Calculated properties

Calculations on H6 Ir1 Li1 Na2 (P-3m1, #164) with r²SCAN yield an average volume per atom of 12 Å3/atom.
With r²SCAN, we obtain for FeB-type zirconium monosilicide an average volume per atom of 18 Å3/atom. As measured, ZrSi (Pnma) has a volume of 17.41 Å³/atom (diffraction).
Calculations on F4 Rh1 Tl1 (C2/c, #15) with r²SCAN yield an average volume per atom of 15 Å3/atom.
Calculations on Ca2YNbO6 (C2/m) with r²SCAN yield an average volume per atom of 13 Å3/atom.
Calculations on Cs2KNpCl6 (R-3m) with r2SCAN+rVV10 yield an average volume per atom of 36 Å3/atom.
Calculations on Au1 Ga4 Pd2 (C2/m, #12) with r²SCAN yield an average volume per atom of 17 Å3/atom.
With r²SCAN, we obtain for Hf1 Nb1 Ti1 Zn1 (P4mm, #99) an average volume per atom of 18 Å3/atom.
With r²SCAN, we obtain for Mg1 Pd3 Y3 (Cmcm, #63) an average volume per atom of 22 Å3/atom.
Calculations on Ba4 Mg1 O30 Ta10 (Imm2, #44) with r²SCAN yield an average volume per atom of 13 Å3/atom.
Calculations on MnTe3 (P21/c) with r2SCAN+rVV10 yield an average volume per atom of 29 Å3/atom.
Calculations on O6 Pd1 Pr2 Zn1 (P21/c, #14) with r²SCAN yield an average volume per atom of 12 Å3/atom.
With r²SCAN, we obtain for Ga2 Sc7 Te2 (Imm2, #44) an average volume per atom of 23 Å3/atom.